According to r2SCAN, ZnNi6La12 (Im-3, cubic) has an electrons per atom (filled shells, Zn 3d) of 10 and a band centre from the Fermi level (filled shells, Zn 3d) of -6.85 eV. At the r2SCAN+rVV10 level, La6SeBr8 (R-3, rhombohedral) shows an interband ε2 (3 eV) of 3.0 and an interband ε2 (5 eV) of 0.64. According to r2SCAN+rVV10 shifted to the HSE06 gap, RbHBrF (Cm) has a refractive index at 589 nm (at 37° from c) of 1.56, a refractive index at 589 nm (along b) of 1.57 and a refractive index at 589 nm (at 38° from a) of 1.65. According to r2SCAN, Co2YbSi2 (I4/mmm, tetragonal) has a magnetisation of 0.055 T and a spin polarisation at Fermi level of -52 %. When it is measured, the saturation moment per atom is 0.136 μB (in a saturating field, along c, 0.05 K, Faraday magnetometry). At the r2SCAN level, ZnSeF (C2, monoclinic) shows an electron density of states mass of 1.4 m_e, an effective density of conduction states at 300 K of 4.1e+19 per cm³, a distance to the next conduction band of 2.36 eV, a hole mass of 1.7 m_e, a hole density of states mass of 4.2 m_e and an effective density of valence states at 300 K of 2.2e+20 per cm³. At the r2SCAN+rVV10 level, ordered Cs1.5Na0.5Se (Ibam, orthorhombic) shows a hole mass (along c) of 1.7 m_e and a hole mass (along a) of 3.9 m_e. According to r2SCAN, Rh5TiSc2Si2 (P4/mbm, tetragonal) has an electrons per atom (filled shells, Sc 3d) of 1.8, a band centre from the Fermi level (filled shells, Sc 3d) of -2.71 eV, an electrons per atom (filled shells, Ti 3d) of 2.7, a band centre from the Fermi level (filled shells, Ti 3d) of -2.42 eV, an electrons per atom (filled shells, Rh 4d) of 8.4 and a band centre from the Fermi level (filled shells, Rh 4d) of -3.25 eV. At the r2SCAN+U+rVV10 level, MnHgI3 (P-1, triclinic) shows a largest spin moment within a sphere of 4.48 μB. At the r2SCAN level, AlZn2CuLa (Imm2, orthorhombic) shows a mean Bader basin volume (La) of 22.5 Å³, a mean Bader basin volume (Cu) of 20.4 Å³, a mean Bader basin volume (Zn) of 19.1 Å³ and a mean Bader basin volume (Al) of 14.1 Å³. At the r2SCAN level, alpha-Sn4Ir shows a mean Bader charge (Ir) of -1.26 e and a mean Bader charge (Sn) of 0.31 e. According to r2SCAN, GdReB4 (Pbam) has a mean Bader basin volume (Gd) of 14.2 Å³, a mean Bader basin volume (Re) of 14.6 Å³ and a mean Bader basin volume (B) of 8.5 Å³. At the r2SCAN level, PtPdLa2 (P21/m, monoclinic) shows an electrons per atom (filled shells, La 5d) of 2.1, a band centre from the Fermi level (filled shells, La 5d) of -2.44 eV, an electrons per atom (filled shells, La 4f) of 0.2, a band centre from the Fermi level (filled shells, La 4f) of -2.44 eV, an electrons per atom (filled shells, Pd 4d) of 9.2 and a band centre from the Fermi level (filled shells, Pd 4d) of -3.31 eV. At the r2SCAN level, ScMn3Si2 (P6/mmm) shows a mean Bader charge (Sc) of 1.61 e, a mean Bader charge (Mn) of 0.02 e and a mean Bader charge (Si) of -0.83 e. According to r2SCAN+rVV10 shifted to the HSE06 gap, 2H-CrS2 (P63/mmc, hexagonal) has a refractive index at long wavelengths of 3.99, an electronic permittivity of 15.9, a refractive index at 589 nm of 4.07, a birefringence at long wavelengths of 1.456, a birefringence at 589 nm of 1.210 and an onset of direct absorption at 1 per μm of 1.13 eV. At the r2SCAN level, TlCeCuS3 (Cmcm) shows a mean electron effective mass of 27.00 electron masses. At the r2SCAN level, In2CuZr (P4/mmm, tetragonal) shows an absorption of a small sphere in water (400 to 700 nm) of 12 μm²/μm³ and an absorption of a small sphere in water (700 to 1350 nm) of 7.0 μm²/μm³.